Calculated properties

formula, space group, system, observed, theory, remark, result
LaYLu2O6, Pmn2_1, -, -, DFT (PBEsol), -, crystallographic density Dx 8.070 g cm⁻³; mean nearest-neighbour distance 2.210 Å; length of lattice vector a 8.264 Å; b-axis length 5.915 Å; c-axis lattice parameter 5.672 Å; average distance between La and its 8 nearest neighbours 2.637 Å
Ti3CS, Cmcm, "neutral missing C atom, 30-site supercell, all Δμ = 0 relative to the elemental phases", -, DFT (PBEsol), -, energy of formation 2.24 eV
TlNiGaF6, P312, "neutral missing F atom, 27 atoms per supercell", -, DD-r2SCANH, -, calculated largest spacing between adjacent energy levels near the Fermi level 4.103 eV; calculated HOMO-LUMO energy gap ΔEHL 4.103 eV; total magnetization of the cell 5 μB; maximum site-projected spin moment 1.854 μB
cubic ZrV2O7, Pa-3, "W at the Zr position, 1 out of 4", "undoped ZrV2O7 (Pa-3): optical gap 2.05 eV (ceramic, 298 K, UV-vis absorption)", DFT (r2SCAN), doubtful, calculated largest spacing between adjacent energy levels near the Fermi level 2.579 eV
Ca4AuAg2, R-3m, "Cu at the Ag position, 1 out of 8", -, hybrid DFT (HSE06), -, ΔE_sub 0.48 eV
Ag2ZnSiTe4, I-42m, "B substituting for Si, 1 in 5", -, r2SCAN+SOC, doubtful, ΔE_sub 1.22 eV
LaYMg4Cd2, P4/mmm, -, -, hybrid DFT (HSE06), -, calculated band gap 0.00 eV
In5GaP6, C2, -, -, hybrid DFT (HSE06), -, calculated band gap 1.52 eV
MgCdSSe, Pmn2_1, "(100) facet, t_film = 10.4 Å", -, DFT (r2SCAN), -, calculated minimum direct band gap 2.735 eV
LiNb3O8, P2_1/m, "Zn at the Li position, 1 out of 4", "undoped LiNb3O8 (P21/c): band gap 3.76 eV (powder, diffuse reflectance)", r2SCAN+D3(BJ)-ATM, -, calculated largest spacing between adjacent energy levels near the Fermi level 3.054 eV; calculated HOMO-LUMO energy gap ΔEHL 0.000 eV
PdNiCu4, -, "(110) film, about 9 Å thick, with Au for the outermost Cu", -, hybrid DFT (HSE06), -, calculated band gap 0.00 eV
Ge7SbSi16, Pm, pair in the middle configuration, -, DFT (PBEsol), -, calculated HOMO-LUMO energy gap ΔEHL 0.000 eV